Computed values

Calculations on K₃LiO₂ (Pn-3m) (pressurized to 16 GPa) with GGA-PBEsol yield a volume of 14.6 Å³/atom.

With r²SCAN, we obtain for Zr₂Al (I4/mcm) (+1% isotropic strain within the (001) plane) a strain normal to the (001) plane of -1.083 %.

With PBE+D3, we obtain for rhombohedral LaAlO₃ (R-3c) a volume of 11.0 Å³/atom. In experiments on LaAlO3 (R-3c), the volume is 11.05 Å³/atom (diffraction).

Calculations on WMoO₄ (Cmmm) with PET-OMAD-S (machine-learned potential) (remark: without LO-TO splitting) yield a highest zone-center phonon of 757 cm-1.

With GGA-PBE, we obtain for CdCuSn₂O₆ (R3) a lowest optical phonon at the zone centre (negative if imaginary) of 102.9 cm⁻¹.

Calculations on Al₄P₃As (I-42m) with GGA-PBEsol yield a lowest optical phonon at the zone centre (negative if imaginary) of 119.5 cm⁻¹, a mean electronic relative permittivity of 8.618 and a long-wavelength refractive index (mean over directions) of 2.936.

With GGA-PBEsol, we obtain for SrB₆ (Pm-3m) a volume of 10.4 Å³/atom.

With PBE+U, we obtain for Ta3VS10 (Amm2) a theoretical smallest direct gap of 0.534 eV.